DFT results

r2SCAN meta-GGA gives Mg substituted at the Mo position in non-crystalline MoN (mean over sites) (remark: not checked against measurements; a learned potential made the glass) an energy of substitution with Mg and Mo chemical potentials taken from the bulk elements of -0.23 eV. r2SCAN+rVV10//rev-vdW-DF2 gives bond scission in CH₃C(CH)NCHCH* to give CH₃CCH* and CHCHN* on NiSi(010) with a mixed Ni–Si termination (axis convention b < a < c) (remark: the same calculation in rev-vdW-DF2 missed its lab check) an activation barrier relative to the adsorbed reactant of 1.22 eV. HSE06 ΔSCF on r2SCAN+rVV10 geometries gives a C atom (bonded to 2 H and 2 C) of intact adsorbed (3-dimethylaminopropyl)dimethylindium on am-InGaZnO₄ with a surface OH concentration of 6.9 per nm² (coverage 0.86 per nm²) (remark: its lab check passed, but had no case like this; one small patch, and a learned potential made the glass; the surface is metastable, as it has a lower form; partly dissociated, with a bond stretched by over 18%; a bond of the surface opens) a binding energy Eb of the carbon 1s level with respect to the vacuum level of the surface without adsorbates (calibrated to one measured line) of 289.59 eV. HISS predicts that a Si dangling bond (backed by three N) with the Si replaced by B, near the interface of Si₃N₄ on the polar faces of GaN (1.0 Å into the amorphous Si3N4 from interface 2, the N face, (000-1), of GaN against Si3N4) (remark: one site in one model; not checked against measurements) has a passivation reaction energy (negative if exothermic) exchanging atoms with α-rhombohedral B and Si (Fermi level at mid-gap of GaN) of 0.53 eV. ωB97M(2) with measured sublimation enthalpies and rev-vdW-DF2's formation energy of the solid gives the conversion of Co₂(CO)₈(g) + SiH₂I₂(g) into Co₂Si(s) + 8 CO(g) + 2 HI(g) (remark: the same calculation in ωB97M-V missed its lab check) a 298 K reaction enthalpy of 8.21 eV. r2SCAN meta-GGA gives an O atom (bonded to 1 Ga and 3 Zn; 3.59 Å from the defect) at interstitial H (charge +1; as a hydroxyl; nearest metals Zn at 2.5 Å, Ga at 2.5 Å, Zn at 2.6 Å, Zn at 2.9 Å and Zn at 3.1 Å) in amorphous Ga-Zn oxide (Ga:Zn = 1:2) (remark: not checked against measurements; a learned potential made the glass; without the cell's charged background, about 0.2 eV higher per unit of positive charge; with the core hole its sign may differ) an initial-state chemical shift of the O 1s binding energy from its mean in the defect-free film of 0.24 eV and a defect-induced initial-state shift in the O 1s binding energy of the same atom of 0.07 eV. optB88-vdW on rev-vdW-DF2 geometries predicts that an ordered monolayer of the alcohol C10H5F17O (R-OH → RO* + ½ H2, R = 1H,1H,2H,2H-perfluorodecyl) on bare Cu(111) surface (remark: this kind of calculation missed its lab check) has a surface coverage that minimizes the energy per molecule (out of 2.6, 3.04 and 3.64) of 3.04 molecules/nm². ωB97X-D3(BJ) gives the gas-phase protolysis SnCl2 + HI → SnClI + HCl a r(Sn–I) for the bond formed in the first product of 2.67 angstrom, a Mayer bond order of the first product's new tin–iodine bond of 1.12, a first product's Hirshfeld charge on tin of 0.42 e, a H-Cl bond length in the second product (bond formed by the reaction) of 1.28 angstrom and a Mayer bond order of the second product's new hydrogen–chlorine bond of 0.99. r2SCAN meta-GGA predicts that Ge diffusion by exchange with a vacancy in tungsten carbide [P-6m2] (on W's site, paired with a vacancy of W) (remark: not checked against measurements; activation energies built on it missed their lab check) has a migration barrier within the (001) plane of 3.47 eV, an upper-bound activation energy for migration in three dimensions of 4.35 eV and an E_saddle,max (solute hops) − E_min (solute–vacancy pair) of 0.49 eV. HSE06 hybrid DFT gives the B-B pair (B(N)–B(N)) in hexagonal boron nitride (at the measured lattice, charge +1, spin 1/2, about Cs symmetry, nucleus: N with 3 B at 1.40 to 1.42 Å, 2.51 Å from the atom with the most spin) a net p-electron spin within the atom's projector augmented-wave sphere of 0.058 electrons. r2SCAN meta-GGA gives ScPtGa [Pnma] a lattice constant a of 6.3662 angstrom, a lattice parameter b of 4.3359 angstrom and a lattice parameter c of 7.506 angstrom. Measurements on it find a = 6.308, b = 4.334, c = 7.514 Å (Guinier powder XRD, on the paper's own axes). r2SCAN meta-GGA predicts that an O atom (bonded to 1 In and 2 Ga; 2.93 Å from the defect) at an O vacancy holding one H (charge +1; as H on metal; the missing O was bonded to 1 In and 2 Ga; nearest metals Ga at 1.9 Å, Ga at 2.1 Å, In at 2.2 Å, Ga at 3.6 Å and Ga at 3.6 Å) in amorphous indium-gallium oxide (1:5 In:Ga) (remark: such values missed their lab check; a learned potential made the glass) has a ¹⁷O quadrupole coupling constant (C_Q) of 4.85 MHz and an electric field gradient asymmetry parameter of 0.48. LAK on r2SCAN geometries predicts that an O atom (bonded to 3 Ga; 2.79 Å from the defect) at an O vacancy (charge +2; the missing O was bonded to 1 In and 2 Ga; nearest metals Ga at 2.6 Å, In at 2.6 Å, Ga at 2.8 Å, Ga at 3.0 Å and Ga at 3.2 Å) in amorphous In-Ga-Zn oxide (In:Ga:Zn = 1:4:1) (remark: such values missed their lab check; a learned potential made the glass) has a ¹⁷O quadrupole coupling constant (C_Q) of 4.74 MHz. LC-ωPBE-D3(BJ)/SMD//B3LYP-D4 predicts that the aqueous cleavage of the Y-O bond of YF2(H2O)-OY(OH)2(H2O) (a cluster model of Y2O3) by HCl (3 further explicit waters, etchant at 1 mol/L, its parts already together, a path on which the metal first binds the new group) (remark: this method missed its lab check; the change with temperature is unreliable; the metal has fewer neighbors than in many solids, so may react far more easily than its film; the metal may hold too few waters; ωB97M-V's barriers on metals are below measured ones; forms with a further bridge, which can be much lower, were left out) has a log10 of the pseudo-first-order Eyring rate constant per bond in s⁻¹ at 80 °C and 1 mol/L preassociated etchant of 6.7. r2SCAN meta-GGA predicts that a Sr-for-Al substitution (Sr(Al)) in luzonite Ga₀.₇₅Al₀.₂₅As (an ordered alloy) (remark: this charge state isn't settled) has a nearest-neighbour Sr–As distance, charge state +1 of 2.81 angstrom and an off-centre displacement of the Sr atom at charge +1 of 0.91 angstrom. r2SCAN meta-GGA gives the Zn-C pair (Zn(Al)–C(N)) in wurtzite aluminum nitride [P6₃mc] (charge 0, atom: Al with 3 N at 1.87 to 1.92 Å and 1 C at 1.94 Å, 1.9 Å from the defect) (remark: the ground state's spin is unsure) a ground-state Bader charge of Al of 2.39 e and a change in Al Bader charge relative to the perfect crystal of -0.02 e. DD-r2SCAN gives the Mg-Hf pair (Mg(Si)–Hf(Si)) in beta-silicon nitride (net spin 1 μB at charge +1 and 0 μB at charge 0, in a metastable form at charge 0) (remark: such values missed their lab check) a ħω_eff, charge state q = +1, along the +1/0 configuration coordinate of 58 meV, an E_rel (q = 0, from the q = +1 geometry) of 0.98 eV, a Huang–Rhys factor S for relaxation in charge state 0 from the geometry of charge state +1 of 13, a ħω_eff, charge state q = 0, along the +1/0 configuration coordinate of 67 meV and a spectral width of the emission at T = 0 K (e⁻ capture, initial q = +1) of 0.66 eV. HSE06 hybrid DFT predicts that a regular silicon-silicon bond with extra fluorine close to the interface between SiO₂ and Si(001) (model 2) (1.9 Å into the Si from interface 1) (remark: one site in one model; not checked against measurements) has a binding energy Eb (> 0 if bound) with respect to the F interstitial 7.2 Å deep in Si, for EF at the Si VBM of 1.57 eV and a fluorine binding energy relative to its interstitial position 7.2 Å into the silicon (Fermi energy at the centre of the Si band gap, positive if favourable) of 1.57 eV. HSE06 hybrid DFT predicts that the H-Li pair (Hᵢ–Li(Ga)) in beta-gallium oxide [C2/m] (charge +1, spin 1, on the Ga site with 4 O at a mean 1.84 Å, about Cs symmetry, nucleus: O with 1 Li at 1.88 Å and 2 Ga at 1.89 to 2.00 Å, with the most spin, mean of 2 alike) has an isotropic hyperfine interaction with the oxygen-17 nucleus of -31.2 MHz, an axial component of the ¹⁷O hyperfine tensor, (A∥ − A_iso)/2 of -61.4 MHz, an e²qQ/h for ¹⁷O of -12.0 MHz, an asymmetry parameter η of 0.55, a spin-up minus spin-down electron count in the atom's Voronoi cell of 0.799 electrons and a spin-up minus spin-down s occupation in the atom's PAW sphere of 0.013 electrons. transition-state theory with Eckart tunneling on PBE0-D3(BJ)//ωB97X-D3(BJ) predicts that the gas-phase protolysis TiCpCl2F + HF → TiCpClF2 + HCl (remark: the same calculation in ωB97M-V missed its lab check on rates) has a base-10 logarithm of the limiting high-pressure rate constant k∞ in cm³ molecule⁻¹ s⁻¹ at 100 °C of -17.5, a base-10 logarithm of the limiting high-pressure rate constant k∞ in cm³ molecule⁻¹ s⁻¹ at 200 °C of -16.7, a base-10 logarithm of the limiting high-pressure rate constant k∞ in cm³ molecule⁻¹ s⁻¹ at 300 °C of -16.1 and a base-10 logarithm of the limiting high-pressure rate constant k∞ in cm³ molecule⁻¹ s⁻¹ at 400 °C of -15.7. RPBE//r2SCAN+rVV10 gives the etch step (*Si)2(*SiH)SiF + F(g) → (*Si)(*SiH)SiF2 + *Si• (F• breaking the Si-Si back bond) on Si(100)-(2×1), with one H on each dimer atom (1.18 nm² cell) (remark: not checked against measurements) an energy of the product relative to the separated reactants of -3.37 eV. DD-PBE0 on HSE06 geometries gives the vacancy-N pair (V(Ga)–N(P)) in cubic gallium phosphide (charge -1, spin 1, about C3v symmetry, nucleus: P with 3 Ga at 2.34 to 2.36 Å, with the most spin, mean of 3 alike) (remark: the isotropic part lacks core polarization) an isotropic ³¹P hyperfine coupling constant of 220 MHz and an axial hyperfine parameter b of phosphorus-31 (with A∥ = a + 2b) of 71.5 MHz. r2SCAN meta-GGA gives Ar at an interstitial site (Arᵢ) in ordered Hf₀.₅Zr₀.₅O₂ [P2₁] (an ordered alloy) (remark: this charge state isn't settled) a nearest-neighbour Ar–Hf distance, charge state +4 of 2.46 angstrom, a nearest-neighbour Ar–O distance, charge state -1 of 2.43 angstrom, a nearest-neighbour Ar–O distance, charge state -2 of 2.41 angstrom and a nearest-neighbour Ar–O distance, charge state -4 of 2.41 angstrom. HSE06 ΔSCF on r2SCAN+rVV10 geometries gives a C atom (bonded to H and 2 O) of intact adsorbed HCOOH on fluorinated wurtzite ZnO(10-10) with 11.9 F per nm² (coverage 0.75 per nm²) (remark: not checked against measurements; the surface is metastable, as it has a lower form; at best metastable, as a reacted form is lower; less sure, as electrons probably drifted into a level that the hole pulls down) a C 1s core-level binding energy shift ΔEB referenced to C coordinated by H and 2 O in the free HCOOH molecule of 0.15 eV.